Computed values

We ran DFT (PBEsol) on the lead yttrium oxide PbY2O2 in #139 and found that its ρ is 6.90 g/cc, its energy relative to competing phases is -21 meV atom⁻¹ and its electronic density of states at the Fermi level N(EF) is 0.25 per eV per atom.

When the lithium platinum oxide Li2PtO2 in #71 is calculated with hybrid DFT (HSE06), the calculated electronic band gap is 3.5 eV.

We ran r2SCAN+U on SrNi2(PO4)2 in #2 and found that its magnetic moment per atom is 0.0 μ_B/atom.

We ran r2SCAN+rVV10 on MgMnTe2 in P-4m2 (gap: HSE06, wavelength: 589, thickness: 500) and found that its calculated Kane energy parameter of the lowest vertical band-to-band transition is 0.02 eV.

When the tantalum niobium carbide Ta5NbC6 in #12 is calculated with RPBE, the hydrogen adsorption energy calculated with the RPBE functional is 0.18 eV.

We ran r2SCAN+rVV10 on Sc10Se19 in P42/n and found that its ρ is 5.47 g/cc, its energy relative to competing phases is 128 meV atom⁻¹ and its cohesive energy (E_coh) is 4.80 eV atom⁻¹.

We ran DFT (r2SCAN) on SrBiO3 in R3 and found that its ρ is 6.96 g/cc, its energy relative to competing phases is 38 meV atom⁻¹ and its cohesive energy (E_coh) is 4.45 eV atom⁻¹.

When yttrium zirconate pyrochlore is calculated with DFT (r2SCAN), the ρ is 5.43 g/cc, the energy relative to competing phases is 54 meV atom⁻¹ and the cohesive energy (E_coh) is 7.36 eV atom⁻¹.

We ran HSEsol on the indium aluminum antimonide InAl4Sb5 in #44 and found that its calculated direct gap Eg^dir is 1.60 eV, its ρ is 4.65 g/cc and its energy relative to competing phases is 3 meV atom⁻¹.

When Ag2MgSiTe4 in #121 is calculated with DFT (r2SCAN), the ρ is 5.16 g/cc, the energy relative to competing phases is 18 meV atom⁻¹ and the cohesive energy (E_coh) is 2.98 eV atom⁻¹.

When the magnesium zinc telluride Mg2ZnTe3 in #36 is calculated with hybrid DFT (HSE06), the calculated electronic band gap is 3.0 eV.

When a (212) slab of Fe-Co-Pt compound FeCoPt2 in #123 is calculated with DFT (r2SCAN), the surface formation energy is 2.1 J/m^2.

When the Ce-Ni-In compound CeNi3In6 in #59 is calculated with DFT (r2SCAN), the V/N is 20 Å^3/atom.

When AsSe2 in #12 is calculated with r2SCAN+D4, the V/N is 25 Å^3/atom.

We ran DFT (r2SCAN) on rock-salt titanium(III) nitride (no spin) and found that its V/N is 9 Å^3/atom. Measurements on TiN (Fm-3m) find a volume of 9.51 Å³/atom (diffraction).

We ran hybrid DFT (HSE06) on the barium cadmium bromide Ba2CdBr6 in #14 and found that its calculated electronic band gap is 4.7 eV.